DFT results

compound; symmetry; case; method; remark; result; measured
WO3; Cmcm, orthorhombic; molybdenum-for-tungsten substitution, 1 in 8; DFT (PBE); -; "lattice parameter a 5.523 Å; unit-cell edge length b 5.551 Å; cell parameter along the c axis 7.516 Å; average distance from the dopant site to its 6 nearest neighbors 1.940 Å; change in average atomic volume 0.173 %"; -
β-FeB; -; -; DFT (PBE); -; "electronic density of states near the Fermi level (within about 0.2 eV) 0.788 states/eV per atom; spin polarization near the Fermi level -68.34 %; max. atomic spin moment ms 1.232 μ_B"; ordered moment 1.1 μB (for Fe, 4 K, magnetisation)
LaCuSi; P63/mmc, hexagonal; gallium-for-silicon substitution, 1 in 8; DFT (PBE); doubtful: it includes the strain energy of another functional's geometry; energy of substitution 0.5 eV; -
AgCu; -; (001)-oriented film, about 9 Å thick, with Ni for the outermost Ag; optB86b-vdW; doubtful: the average over energy may be far from the value at the Fermi level itself, and can even change the other way; electronic density of states near the Fermi level (within about 0.2 eV) 0.877 states/eV per atom; -
SnGe2Si9; Cm, monoclinic; -; DFT (PBEsol); -; "hole effective mass (harmonic mean over directions) 0.174 m_e; VRH shear modulus G 55.01 GPa; Hill-averaged Young's modulus 135.2 GPa; highest Γ-point phonon frequency of the simulation cell 477.3 1/cm; alloy formation enthalpy from the R3m parent compounds GeSi3 and SnSi3 -0.192 meV per atom; Poisson's ratio (Hill) 0.229"; -
ordered Hf0.25Ti0.75Si2; C222, orthorhombic; zirconium-for-titanium substitution (site 2 of 2), 1 in 6; DFT (PBE); -; electronic density of states near the Fermi level (within about 0.4 eV) 0.330 states/eV per atom; -
ordered Sn0.5Ge0.5O2 (010); Cmmm, orthorhombic; 9.8 Å film; WC; -; electron affinity (EA) 6.3 eV; -
MgCdGa4O8; R3m, rhombohedral; -; WC; -; me* 0.21 m_e; -
PbSnSTe (11-20); R3m, rhombohedral; 4.4 Å film; PET-OMAD-S (machine-learned potential); -; γ_surf 0.2 J m-2; -
AlN; F-43m; (110) surface, 6.2 Å film; DFT (r2SCAN); -; "mean nearest-neighbor separation 1.817 Å; film thickness (nucleus to nucleus) 4.593 Å; minimum interatomic distance 1.780 Å"; -
Mn4S5O3; Pm, monoclinic; -; DFT (PBEsol); not the ground state; calculated VBM–CBM gap 0.0 eV; -
LiBiCl4; C2/m, monoclinic; two-dimensional crystal, 2 layers; PBE+D3(BJ); -; electron affinity (EA) 4.6 eV; -